Calculated properties

Pb5S4Se (space group R-3m)
functional: PET-MAD-S 1.6 (machine-learned potential)
formation energy: -0.7 eV per atom

CsSbF6 (space group R-3), (11-20) surface, 12.2 Å film
functional: GGA-PBE
electron affinity: 4.4 eV

Co (space group Fm-3m), Fe substitutional, sublattice concentration 1/27
functional: GGA-PBEsol
lattice constant a: 3.473 Å
mean distance from the doped site to its 12 nearest neighbours: 2.469 Å
change in volume per atom: 0.318 %

(111)-oriented fcc Rh surface, 4.4 Å slab
functional: r²SCAN
work function: 5.2 eV
lab value: work function = 5.6 eV ((111) face)

Ga2SeS, neutral missing S atom in a sheet, calculated in a cell of 36 atoms
functional: GGA-PBE
remark: doubtful
electron affinity: 4.8 eV

InGaZnO4 (space group R3m), neutral missing Zn atom, calculated in a cell of 28 atoms
functional: GGA-PBEsol
net spin moment of the cell: 2 μB
largest spin moment on one atom: 0.385 μB

SnSi3Ge4 (space group R3m), neutral missing Ge atom (site 3 of 4), calculated in a cell of 32 atoms
functional: GFN1-xTB (tight binding)
density of states within about 0.4 eV of the Fermi level: 0.310 states/eV per atom

VCrP2Se8 (space group C2), sheet, 1 layer
functional: rVV10
formation energy: -0.2 eV per atom

W3S4Se2 (space group Cm)
functional: GGA-PBE
remark: doubtful: it includes the strain energy of another functional's geometry
formation energy: -0.7 eV per atom

scheelite-type ZrGeO4
functional: PBEsol0
computed widest gap near the Fermi level: 6.500 eV
computed gap between filled and empty levels: 6.500 eV

3R-WS2, 2D form, N = 4 layers
functional: SCAN
remark: doubtful
electron affinity: 4.0 eV

Ag (space group Fm-3m)
functional: EAM (force field)
bulk modulus: 104 GPa
lab value: bulk modulus = 105 GPa (adiabatic)

LaYTa2O8 (space group C2), neutral O vacancy (site 1 of 4), 24-atom cell
functional: GGA-PBEsol
mean outward shift of the defect site's first shell of neighbours: 0.028 Å
largest shift of a host atom: 0.168 Å

(10-10)-oriented NiZnSn2 surface (space group P-3m1), 7.3 Å slab
functional: PET-OMat-S (machine-learned potential)
surface energy: 0.7 J/m²

Cu3TaTeSe3 (space group R3m)
functional: GGA-PBEsol
density: 6.707 g/cm³
mean distance to the nearest neighbour: 2.447 Å
lattice constant a: 8.096 Å
lattice constant c: 9.630 Å
mean distance from Te to its 4 nearest neighbours: 2.598 Å
mean distance from Se to its 4 nearest neighbours: 2.436 Å

(110)-oriented Fe3Ni surface (space group Fm-3m), 7.9 Å slab
functional: GGA-PBE
magnetic moment: 2.2 μB per atom

NbWS3Se (space group P3m1), neutral H interstitial, 24-atom cell, from the pure elements
functional: PBE+D3(BJ)
formation energy: -0.5 eV

palladosilicide (Pd2Si)
functional: GGA-PBE
volume: 14 Å³ per atom
lab value: volume = 13.94 Å³/atom (diffraction)

Cd2AsBr (space group P3m1)
functional: MACE-MPA-0 (machine-learned potential)
lowest optical phonon at the zone centre (negative if imaginary): 39.59 cm⁻¹

HfTiS2Se2 (space group P2/m), 2D form, N = 3 layers
functional: GGA-PBEsol
work function: 5.5 eV

Sn2GeSi5 (space group Amm2)
functional: r²SCAN
shear modulus (Hill average): 51.64 GPa
Young's modulus (Hill average): 126.3 GPa
energy of mixing from Ge3Si5 and Sn3Si5 in the Amm2 structure: -16.46 meV/atom
Poisson's ratio (Hill average): 0.223
Vickers hardness (empirical estimate): 7.797 GPa
longitudinal speed of sound in a polycrystal: 6.062 km/s

Sc2O2Se (space group I4/mmm), neutral missing Se atom, relative to the pure elements, supercell of 45 atoms
functional: GGA-PBEsol
remark: doubtful: it includes the strain energy of another functional's geometry
formation energy: 3.6 eV

3R-MoTe2, 2D form, N = 3 layers
functional: LDA (VWN)
computed band gap: 0.9 eV
lab value: MoTe2 (P63/mmc): optical gap = 1.1 eV (nanostructure, 1 layer, absorption spectrum)

GaAlPSb (space group P3m1), (11-20) surface, 8.2 Å film
functional: HSE
computed smallest direct gap: 1.932 eV

Sb4Se3Te3 (space group Cm), sheet, 1 layer
functional: HSE06@PBE
computed smallest direct gap: 1.223 eV

(11-20)-oriented CdZnSe2 surface (space group R3m), 8.3 Å slab
functional: r²SCAN
surface energy: 0.3 J/m²

D023 ZrAl3 (space group I4/mmm), (100) surface, 10.0 Å film
functional: GGA-PBEsol
mean distance to the nearest neighbour: 2.816 Å
distance between the film's outermost nuclei: 8.324 Å
shortest distance between two atoms: 2.783 Å

Cd3ZnTeS3 (space group R3m)
functional: GGA-PBEsol
electron effective mass: 0.10 electron masses

InAlP2 (space group R3m), neutral missing Al atom (site 3 of 4), calculated in a cell of 48 atoms
functional: HSEsol
remark: doubtful: the moment doesn't fit the electron count, so bands are partly filled on this k-mesh
computed widest gap near the Fermi level: 1.069 eV
computed gap between filled and empty levels: 0.000 eV
net spin moment of the cell: 1.95 μB
largest spin moment on one atom: 0.327 μB
lab value: Al0.5In0.5P (alloy, F-43m): smallest direct gap = 2.69 eV (film, 5 K)

Co5NiP3 (space group Amm2)
functional: GGA-PBE
volume: 11 Å³ per atom

cobalt blue (CoAl2O4), neutral missing O atom, relative to the pure elements, supercell of 28 atoms
functional: DFT-LDA
remark: doubtful
formation energy: 6.5 eV

MnCoB4 (space group Pmm2)
functional: GGA-PBE
density of states within about 0.4 eV of the Fermi level: 0.303 states/eV per atom